compound & symmetry & case & theory & remark & volume [Å³/atom] & observed \\
\hline
RhMnCl₆ & C2 & parallel magnetic moments & r2SCAN+rVV10 & - & 22.2 & - \\
Pb₂ScNaO₆ & R3 & - & vdW-DF-C09 & - & 13.6 & - \\
GaScBr₆ & Fm-3m & - & SevenNet-l3i5 (machine-learned potential) & - & 37.3 & - \\
Al₂PdIr₂MnTi₂ & P-4m2 & +2.4% (001) biaxial strain & r2SCAN & - & 14.2 & - \\
Pt₂La₈Se₂TeS₃ & C2/m & - & HSE06 & - & 27.8 & - \\
CuCoRuTi₃ & I4/mmm & - & PET-OMat-S (machine-learned potential) & - & 14.2 & - \\
P & Pa-3 & 1.5 GPa & r2SCAN+D3(BJ) & - & 13.8 & P (Cmce) at ambient pressure: volume = 19.03 Å³/atom (293 K, diffraction) \\
AlTlPo₂ & I4/mcm & +1.5% (001) biaxial strain & r2SCAN & - & 34.7 & - \\
Al₂GaSb₃ & P3m1 & - & WC & - & 29.5 & - \\
AlAg₃S₄ & Fmm2 & - & PET-OMat-S (machine-learned potential) & - & 22.4 & - \\
Sb₃Se₄ & P6₃/m & - & r2SCAN & - & 28.5 & - \\
ZrKCl₃ & P6₃/mmc & - & TM & - & 25.5 & - \\
Al₃Cu₂Pd & P4/mmm & -0.8% (001) biaxial strain & MACE-MPA-0 (machine-learned potential) & - & 13.5 & - \\
CsCl-type ZnLu & - & -1.6% (001) biaxial strain & r2SCAN & - & 20.5 & unstrained ZnLu (Pm-3m): volume = 21.27 Å³/atom (diffraction) \\
BiAc₂Li₄Rb₂Sb₃ & Cm & - & SOGGA & - & 31.1 & - \\
Zn₄SSe₃ & Pc & - & Stillinger-Weber (force field) & - & 22.1 & - \\
AuNaTe₂ & C2/m & - & SOGGA & - & 30.7 & - \\
Np & Pnma & - & HSE06 & - & 18.2 & volume = 19.22 Å³/atom (diffraction) \\
ZnTi4In5 & P4/mmm & - & r2SCAN & - & 19.1 & - \\
HgCd₄Se₂Te₃ & R3m & 2 GPa & PBEsol & - & 30.6 & - \\
Hg₃Cr & I4/mmm & - & PET-OMat-S (machine-learned potential) & not the ground state & 21.8 & - \\
TiSnTaSe6 & P3m1 & - & LDA & - & 21.6 & - \\
GeSi₇ & R-3m & +0.8% (0001) biaxial strain & r2SCAN & - & 21.8 & - \\
Au₃Ba₂Se₂Te₂ & I4/mmm & - & PBEsol & - & 32.0 & - \\